First-principles data

Compound & Symmetry & System & Theory & Remark & Calculated bandgap energy [eV] & expt. \\
\hline
YCl3 & P6_3/m, No. 176 & -2.4% strain applied along the [0001] axis & DFT-r2SCAN & - & 4.4 & - \\
chalcopyrite AlAgTe2 & - & lattice parameters set to AgGaTe2 values & HSE06@PBE & - & 2.0 & unstrained AlAgTe2 (chalcopyrite, I-42d): band gap 2.27 eV (300 K) \\
Hg2Ge & I4_1/amd, No. 141 & - & DFT-PBEsol & - & 0.0 & - \\
WMo3S8 & Pmm2, No. 25 & - & PBE+D3(BJ) & - & 0.8 & - \\
CdBaSe2 & R-3m, No. 166 & under an applied pressure of 6 GPa & PBE0@PBE & - & 2.9 & - \\
In2GaAlN4 & P3m1 & -2.4% uniaxial strain along [0001] & PBE0@PBE & - & 2.3 & - \\
BiSbSe2Te & - & free-standing 2D crystal & HSE06@PBE & - & 1.4 & - \\
Al2TlKF8 & Cmmm, No. 65 & (001) in-plane biaxial strain of +2% & revPBE & - & 5.3 & - \\
HgPI & R3m, No. 160 & - & r2SCAN+D3(BJ) & - & 0.0 & - \\
Ag2Al2SeS3 & C2 & +1.5% biaxial strain in the (001) plane & DFT (LDA) & - & 1.4 & - \\
In4SeS3 & P3m1, No. 156 & - & DFT-r2SCAN & - & 1.1 & - \\
Hf3SrBa2O9 & Amm2, No. 38 & lattice parameters set to Ba2SrTi3O9 values & DFT-PBEsol & - & 3.6 & - \\
NbSn2S5Se & P3m1 & - & DFT-PBE & - & 0.0 & - \\
BiNaS2 & R-3m, No. 166 & -1.5% equibiaxial strain in (0001), other strain components zero & GLLB-SC & - & 2.9 & BiNaS2 (alloy, Fm-3m): band gap 1.4 eV (nanostructure, optical absorption) \\
Ni2CoFe & R3m, No. 160 & under an applied pressure of 3 GPa & DFT-PBEsol & - & 0.0 & - \\
Ru2GeSi & P21 & +1.5% biaxial strain in the (001) plane, other dimensions held & HSE06@PBE & doubtful: the step to a band edge, which was taken from another method's bands, may not hold here & 0.2 & unstrained RuSi0.5Ge0.5 (alloy, P213): band gap 0.2 eV (electrical transport) \\